Sr2PtCoSi2 in P-4m2, -0.8% biaxial strain in the (001) plane
functional: DFT-PBEsol
volume: 23 Å³/atom

barium thallium niobium oxide Ba2TlNbO6 in R-3
functional: DFT-r2SCAN
mean electron mass: 0.35 m_e

Mo-Cu compound MoCu3 in Pmmm
functional: mBEEF
remark: doubtful: it includes the strain energy of another functional's geometry
energy relative to the Pmmn structure: -123.7 meV/atom

Mn5Al6 in Immm
functional: r2SCAN+rVV10
volume: 14 Å³/atom

Ir2CdGa in Fm-3m
functional: DFT-PBEsol
energy of formation: 0.0 eV/atom

ordered Mg0.5Cd0.5Cl in P63/mmc
functional: rVV10
energy relative to the R-3m structure: 0.06 meV/atom

rubidium fluoride RbF in R3m
functional: DFT-PBEsol
mean electron mass: 0.47 m_e

Cd6BeS3Te4 in R3m
functional: DFT-r2SCAN
mean electron mass: 0.13 m_e

ruthenium germanide RuGe2 in C2/m
functional: DFT-PBEsol
density of states within about 0.2 eV of the Fermi level: 0.237 states/eV per atom

orthorhombic MgSiN2 in Pna21, -0.8% uniaxial strain along [001]
functional: DFT-HSE06
lattice constant a: 5.266 Å
lattice constant b: 6.461 Å
lattice constant c: 4.938 Å
density: 3.178 g/cm³
mean distance to the nearest neighbour: 1.817 Å
shortest distance from N to its first shell of neighbours: 1.727 Å
expt.: MgSiN2 (Pna21): a = 5.282, b = 6.459, c = 4.986 Å (293 K, powder XRD, on the paper's own axes); unstrained MgSiN2 (Pna21): density = 3.12 g/cm³ (X-ray density, X-ray powder diffraction)

sodium silver gold bromide Na8AgAuBr6 in Immm
functional: DFT-r2SCAN
mean electron mass: 0.31 m_e

Y-Mn-In compound Y3Mn2In3 in P-62m
functional: DFT-PBEsol
net moment: 0.7 μB/atom

scandium palladium silicide Sc2PdSi2 in C2/m
functional: DFT-HSE06
lowest optical phonon at the zone centre (negative if imaginary): 103.9 cm⁻¹

Mn-Zn-Ga compound Mn2Zn5Ga in Pbam
functional: PET-OMat-S (machine-learned potential)
bulk modulus: 31 GPa

Mo-Co compound MoCo5 in Cmmm, cell parameters taken from FeCo5
functional: HISS
density of states within about 0.2 eV of the Fermi level: 0.315 states/eV per atom
spin polarisation near the Fermi level: 1.75 %
largest spin moment on one atom: 2.254 μB

LaYAl2O6 in Imm2, -1.6% uniaxial strain along [100]
functional: DFT-PBEsol
volume: 10 Å³/atom

Ca2Al2S5 in P-3m1
functional: r2SCAN+D3(BJ)
energy of formation: -1.8 eV/atom

TiZr2Ru4Ge2Si2 in Immm
functional: DFT-r2SCAN
density: 8.018 g/cm³
mean distance to the nearest neighbour: 2.526 Å
lattice constant a: 3.858 Å
lattice constant b: 6.771 Å
lattice constant c: 13.26 Å
mean distance from the Ti site to its 6 nearest neighbours: 2.791 Å

ZrTaTi2V2Ru2 in P-4m2
functional: DFT (LDA)
density of states within about 0.4 eV of the Fermi level: 1.195 states/eV per atom
largest spin moment on one atom: 1.090 μB

ScBiSb2S3Te3 in Pm
functional: MN12-SX
reflectance at 589 nm: 49.92 %
refractive index at 589 nm: 5.374
extinction coefficient at 589 nm: 1.514
refractive index at 193 nm: 1.030
extinction coefficient at 193 nm: 1.834

copper vanadium oxide CuV3O8 in C2/m, (010)-plane biaxial strain: +0.5%
functional: DFT-HSE06
remark: doubtful
calculated band gap: 2.2 eV

B-type Sc2O3 in C2/m, at 1.5 GPa
functional: HSE12s
calculated smallest direct gap: 5.982 eV
expt.: Sc2O3 (Ia-3) at ambient pressure: band gap = 6.0 eV (approximate)

foordite (SnNb2O6)
functional: r2SCAN+rVV10
energy of formation: -2.7 eV/atom

CO2 in P42/mnm
functional: rev-vdW-DF2
volume: 14 Å³/atom
expt.: CO2 (Pa-3): volume = 14.82 Å³/atom (150 K, diffraction)